First-principles data

* Al2 Ge2 O7 [C2/c]: r²SCAN volume 11.5 Å³ per atom [experimental value: volume = 11.39 Å³/atom (diffraction)]